{"compound": "UCo₃", "space_group": "No. 166", "system": "+1.5% biaxial strain in the (0001) plane", "method": "HSE06", "calculated bandgap [eV]": 0.00}
{"compound": "HfNbMnFe", "space_group": "No. 216", "method": "PBEsol+SOC", "calculated bandgap [eV]": 0.00}
{"compound": "Hf₂IrPtCu₂Al₂", "space_group": "No. 115", "method": "SG4", "calculated bandgap [eV]": 0.00}
{"compound": "NaCl-type thorium monosulfide", "method": "HSE06", "calculated bandgap [eV]": 0.00, "experiment": "band gap 0 eV (a metal, no gap)"}
{"compound": "C18H10Cl2O2S2", "space_group": "P-1", "system": "-3.6% uniaxial strain along [100], other dimensions held", "method": "HSE06+D3(BJ)", "calculated bandgap [eV]": 1.98, "experiment": "unstrained C18H10Cl2O2S2 (P-1): optical gap 2.08 eV (295 K, optical spectroscopy)"}
{"compound": "HfZrTaTe6", "space_group": "Cm", "method": "HSE06+D3(BJ)", "calculated bandgap [eV]": 0.00}
{"compound": "ZrMnIr", "space_group": "No. 74", "system": "-0.75% biaxial strain in the (001) plane", "method": "PBEsol+DMFT", "calculated bandgap [eV]": 0.00}
{"compound": "Li₂SrGeS₃Se", "space_group": "No. 8", "method": "SCAN", "calculated bandgap [eV]": 2.27}
{"compound": "Li3SeH", "space_group": "Pm-3m", "system": "+0.5% biaxial strain in the (111) plane", "method": "DD-RSH-CAM", "calculated bandgap [eV]": 5.02}
{"compound": "Sc₅Sb₃S", "space_group": "No. 193", "method": "SCAN+rVV10", "calculated bandgap [eV]": 0.00}
{"compound": "CsHgSbCl6", "space_group": "P312", "method": "evGW@r²SCAN", "calculated bandgap [eV]": 5.03}
{"compound": "Ge₄SF₆", "space_group": "No. 146", "method": "Hartree-Fock", "calculated bandgap [eV]": 10.25}